AuO$_2$ (I4$_1$/amd), (001) face, 9.5 Å thick layer; PBEsol; DOS near E$_F$ (about ±0.2 eV): 0.964 states/eV per atom
InKS$_2$ (R$\bar{3}$m), (11$\bar{2}$0) face, 7.9 Å thick layer; PBEsol; calculated E$_g$: 2.3 eV
Ag$_3$H$_4$LiPd$_2$ (Amm2), (010) face, 6.9 Å thick layer; r2SCAN (remark: doubtful: it includes the strain energy of another functional's geometry); surface energy γ: 0.7 J/m^2
O$_2$Ti (P6$_2$22); HSE03; calculated E$_g$: 4.8 eV [measured: O2Ti (phase not stated): band gap = 3.0 eV (bulk)]
AsLiSe$_2$ (C2/m); r2SCAN; average volume per atom: 23 A^3/atom [measured: AsLiSe2 (Cc): volume = 21.74 Å³/atom (100 K, diffraction)]
hcp Y; PBEsol; unit cell dimension a: 3.595 Å; unit-cell edge length c: 5.578 Å; density ρ: 4.729 g/cc; mean NN distance: 3.476 Å; average bond length from Y to its 12 closest atoms: 3.536 Å [measured: a = 3.636, c = 5.761 Å (hcp), density = 4469 kg/m³ (293 K)]
α-OSn (P4/nmm), nanosheet, layer count 1; r2SCAN; CBM depth below vacuum: 2.3 eV [measured: OSn (P4/nmm): electron affinity = 3.8 eV (printed film about 4 nm thick, UPS)]
LiCd (R-3m), (10-10) surface, 4.3 Å film; PBEsol; workfunction: 3.6 eV